Simulation summary

[PBEsol] PdPtSi in P6̄2m, #189, in the PdNiSi lattice: DOS near E_F (about ±0.2 eV) = 0.148 states/eV per atom
[PET-OMat-S (machine-learned potential)] MnFe₆Co in P4/mmm, #123, P4/mmm ordered phase, 0% dissimilar pairs: cell volume per atom = 11.3 Å³ per atom
[PBE] AlInN2 in R3m, +2% biaxial strain in the (0001) plane: calculated minimum direct energy gap = 0.769 eV [experiment: Al0.5In0.5N (alloy, wurtzite, P63mc): optical gap 2.56 eV (film, sputtered on sapphire, degenerate n-type 10^20-10^21 cm-3, Burstein-Moss shifted)]
[HSE06@PBE] Ga₅AlP₆ in Cm, #8, uniaxial ε_[010] = -3%, ε_⊥ = 0: calculated minimum direct energy gap = 2.514 eV
[PBE] ordered TiSi₀.₅Ge₀.₅ in Pmmm, #47: DOS near E_F (about ±0.2 eV) = 0.610 states/eV per atom
[PBE+U] KFeGe3O8 in P-1: largest local spin magnetic moment μ_spin = 4.260 μ_B
[PET-OMat-S (machine-learned potential)] NaCuHgTe₂ in P4̄m2, #115: cell volume per atom = 29.5 Å³ per atom
[PBEsol] rock-salt HfN in Fm-3m, -1.5% biaxial strain in the (001) plane: lowest ω_opt(Γ) (< 0 if imaginary) = 494.8 cm-1
[PBEsol] ReMoS₄, free-standing 2D crystal, uniaxially strained in-plane by +0.8%, normal to a shortest lattice vector: transverse in-plane strain ε_trans = -0.136 %
[r2SCAN] TaIrO₄ in Pmmm, #47: cell volume per atom = 11.4 Å³ per atom
[r²SCAN+D3(BJ)] In2TeSe in R3m: E_form = -0.54 eV per atom
[r2SCAN] KSbS₂ in R3̄m, #166: calculated minimum direct energy gap = 1.616 eV [experiment: KSbS2 (C2/c): band gap 1.67 eV (polycrystal, 300 K, database entry flagged as not calculated)]
[PBE+U] EuPt3As in P4/nmm: E_form = -0.71 eV per atom
[WC] TiSnSe₄, free-standing 2D crystal: E_form = -0.70 eV per atom
[revPBE] hcp Y in P63/mmc, at 3 GPa: DOS near E_F (about ±0.2 eV) = 1.882 states/eV per atom
[optB86b-vdW] ZrSn3S4Se4 in P3m1, +2.4% biaxial strain in the (0001) plane: harmonic average of the effective mass of holes over crystal directions = 0.279 m₀
[PBE+D3(BJ)] AlBP₂ in P3̄m1, #164: DOS near E_F (about ±0.2 eV) = 0.315 states/eV per atom
[SevenNet-l3i5 (machine-learned potential)] PtNiGeSi in Pmn21 (remark: without LO-TO splitting): highest phonon wavenumber at q = 0 (without LO–TO splitting) = 321 cm-1
[HSE06@PBE] ordered PbS₀.₅Se₀.₅ in R3̄m, #166, at 0.5 GPa: calculated minimum direct energy gap = 0.551 eV [experiment: PbS0.5Se0.5 (alloy, Fm-3m) at ambient pressure: band gap 0.33 eV (300 K)]
[PBEsol] WTiO₄ in I4̄m2, #119, at 10 GPa: DOS near E_F (about ±0.2 eV) = 0.261 states/eV per atom
[PBE+D3(BJ)] MgSnO₃ in P4mm, #99 (remark: doubtful): calculated bandgap energy = 1.25 eV [experiment: MgSnO3 (phase not stated): optical gap 3.38 eV (film, direct allowed, spray-deposited from 1:1 Mg:Sn solution, annealed at 500 C, Tauc plot)]
[PET-OMat-S (machine-learned potential)] RuTiS₄ in Cmmm, #65: cell volume per atom = 18.7 Å³ per atom
[revPBE+D3] Cd₃SSeTe in P3m1, #156: lowest ω_opt(Γ) (< 0 if imaginary) = 12.70 cm-1
[WC] TiNi4Al in F-43m, -2.4% biaxial strain in the (001) plane: DOS near E_F (about ±0.2 eV) = 0.855 states/eV per atom